Calculated properties

Q: What does PBE0 give for Na$_{2}$CdSnBr$_{6}$ (R3, No. 146)?
A: The calculated largest eigenvalue gap in the neighborhood of the Fermi level is 3.678 eV and the calculated energy gap between occupied and unoccupied states is 3.678 eV.

Task: estimate the r²SCAN result for cadmium at the titanium position in Sn$_{2}$TiO$_{4}$ (P4$_{2}$/mbc, No. 135) (1 in every 4 substituted) (remark: doubtful: the moment doesn't fit the electron count, so bands are partly filled on this k-mesh).
Answer: calculated largest eigenvalue gap in the neighborhood of the Fermi level 0.796 eV and calculated energy gap between occupied and unoccupied states 0.000 eV
In the lab, undoped Sn2TiO4 (P42/mbc) shows a band gap of 1.5 eV (powder, surface photovoltage spectroscopy).

Task: estimate the HSE result for SnGe$_{4}$SiN$_{8}$ (I$\bar{4}$, No. 82).
Answer: calculated largest eigenvalue gap in the neighborhood of the Fermi level 3.225 eV and calculated energy gap between occupied and unoccupied states 3.225 eV

Task: estimate the HSE result for germanium at the aluminum position in silver aluminum selenide (AgAlSe$_{2}$) (P3m1, No. 156) (Ge doping level: 11.1%).
Answer: calculated largest eigenvalue gap in the neighborhood of the Fermi level 0.869 eV and calculated energy gap between occupied and unoccupied states 0.000 eV
In the lab, undoped AgAlSe2 (chalcopyrite, I-42d) shows a band gap of 2.55 eV.

Task: estimate the HSE result for a neutral oxygen monovacancy (next to 1 Co, 1 Fe and 2 Ni) in CoFeNiO$_{4}$ (Imma, No. 74) (28-atom host supercell).
Answer: calculated largest eigenvalue gap in the neighborhood of the Fermi level 1.633 eV, calculated energy gap between occupied and unoccupied states 1.633 eV, total spin moment per cell 28 Bohr magnetons and largest on-site spin moment 3.967 Bohr magnetons

Q: What does AK13 give for molybdenum at the germanium position in post-perovskite magnesium metagermanate (1 in every 6 substituted) (remark: doubtful)?
A: The calculated largest eigenvalue gap in the neighborhood of the Fermi level is 1.219 eV.
In the lab, undoped MgGeO3 (Pbca) shows an optical gap of 5.68 eV (polycrystal, 295 K, diffuse reflectance).

Q: What does r2SCAN50 give for Li2TaNbO6 (Pmm2)?
A: The calculated largest eigenvalue gap in the neighborhood of the Fermi level is 6.769 eV and the calculated energy gap between occupied and unoccupied states is 6.769 eV.

Task: estimate the MS-PBEl result for In$_{2}$Ga$_{2}$Al$_{3}$N$_{7}$ (R3m, No. 160).
Answer: calculated largest eigenvalue gap in the neighborhood of the Fermi level 0.895 eV and calculated energy gap between occupied and unoccupied states 0.895 eV

Q: What does HISS give for hafnium at the lead position (site 1 of 2) in red lead (Pb$_{3}$O$_{4}$) (Pbam, No. 55) (1 in every 12 substituted)?
A: The calculated largest eigenvalue gap in the neighborhood of the Fermi level is 2.315 eV and the calculated energy gap between occupied and unoccupied states is 2.315 eV.
Experimentally, undoped Pb3O4 (P42/mbc) has a band gap of 2.1 eV (powder, optical).

Task: estimate the HSEsol result for Zn substituting for Hg in a sheet of CdHgTe2 (1 in 8).
Answer: calculated largest eigenvalue gap in the neighborhood of the Fermi level 2.356 eV and calculated energy gap between occupied and unoccupied states 2.356 eV

Task: estimate the r2SCAN0 result for aluminum at the indium position in YCu$_{4}$In (F$\bar{4}$3m, No. 216) (1 in every 4 substituted).
Answer: calculated largest eigenvalue gap in the neighborhood of the Fermi level 0.566 eV and calculated energy gap between occupied and unoccupied states 0.566 eV

Task: estimate the GGA-PBEsol result for Cu substituting for Mg in Ca2MgSi2O7 (P-421m) (1 in 4) (remark: doubtful).
Answer: calculated largest eigenvalue gap in the neighborhood of the Fermi level 2.286 eV
In the lab, undoped Ca2MgSi2O7 (P-421m) shows an optical gap of 7.0 eV (roughly, between 10 K and room temperature, from the excitation spectra of Eu²⁺).

Task: estimate the rVV10 result for chlorine at the sulfur position (site 3 of 3) in ZrSn$_{2}$S$_{3}$Se$_{3}$ (P3m1, No. 156) (1 in every 12 substituted) (remark: doubtful).
Answer: calculated largest eigenvalue gap in the neighborhood of the Fermi level 0.225 eV

Q: What does r2SCAN0 give for Rb2PuO2Cl4 (C2/m) (remark: doubtful)?
A: The calculated largest eigenvalue gap in the neighborhood of the Fermi level is 4.132 eV and the calculated energy gap between occupied and unoccupied states is 4.132 eV.

Q: What does r2SCAN-L give for a neutral zinc monovacancy (next to 1 Se and 3 Te) in CdZn$_{2}$Se$_{2}$Te (P3m1, No. 156) (24-atom host supercell)?
A: The calculated largest eigenvalue gap in the neighborhood of the Fermi level is 0.970 eV and the calculated energy gap between occupied and unoccupied states is 0.000 eV.

Task: estimate the GGA-PBEsol result for Hf$_{3}$Sn$_{2}$S$_{5}$Se$_{5}$ (P3m1, No. 156).
Answer: calculated largest eigenvalue gap in the neighborhood of the Fermi level 0.285 eV and calculated energy gap between occupied and unoccupied states 0.285 eV

Q: What does GGA-PBEsol give for magnesium at the zinc position (site 2 of 2) in CdHgZn$_{2}$Te$_{4}$ (R3m, No. 160) (1 in every 8 substituted)?
A: The calculated largest eigenvalue gap in the neighborhood of the Fermi level is 0.262 eV and the calculated energy gap between occupied and unoccupied states is 0.262 eV.

Q: What does r2SCANh give for MgCd$_{7}$SSe$_{7}$ (P3m1, No. 156)?
A: The calculated largest eigenvalue gap in the neighborhood of the Fermi level is 1.787 eV and the calculated energy gap between occupied and unoccupied states is 1.787 eV.

Q: What does DFT-LDA give for a neutral aluminum monovacancy in NaTl$_{2}$AlF$_{6}$ (Fm$\bar{3}$m, No. 225) (40-atom host supercell)?
A: The calculated largest eigenvalue gap in the neighborhood of the Fermi level is 2.132 eV and the calculated energy gap between occupied and unoccupied states is 0.246 eV.

Task: estimate the DD-r2SCANH result for Al substituting for Cu in RaCuB2O5 (C2) (12.5% Al) (remark: doubtful: the cell's symmetry or starting geometry may have kept it from a lower structure).
Answer: calculated largest eigenvalue gap in the neighborhood of the Fermi level 3.159 eV

Task: estimate the HSE result for chlorine at the oxygen position (site 2 of 2) in trirutile Ta$_{2}$VO$_{6}$ (1 in every 24 substituted) (remark: not the ground state; doubtful: the moment doesn't fit the electron count, so bands are partly filled on this k-mesh).
Answer: calculated largest eigenvalue gap in the neighborhood of the Fermi level 0.591 eV, calculated energy gap between occupied and unoccupied states 0.000 eV, total spin moment per cell 12 Bohr magnetons and largest on-site spin moment 2.549 Bohr magnetons

Task: estimate the r²SCAN result for a neutral native silicon interstitial in Zn$_{2}$Si$_{3}$O$_{8}$ (C2/m, No. 12) (26-atom host supercell).
Answer: calculated largest eigenvalue gap in the neighborhood of the Fermi level 1.662 eV and calculated energy gap between occupied and unoccupied states 1.021 eV

Task: estimate the MS0 result for a neutral Li interstitial in Sc2MnS4 (Fd-3m) (28-atom cell) (remark: not the ground state; doubtful: the moment doesn't fit the electron count, so bands are partly filled on this k-mesh).
Answer: calculated largest eigenvalue gap in the neighborhood of the Fermi level 1.280 eV and calculated energy gap between occupied and unoccupied states 0.000 eV

Q: What does RS-DDH give for strontium thioaluminate (SrAl$_{2}$S$_{4}$) (Cccm, No. 66)?
A: The calculated largest eigenvalue gap in the neighborhood of the Fermi level is 5.661 eV and the calculated energy gap between occupied and unoccupied states is 5.661 eV.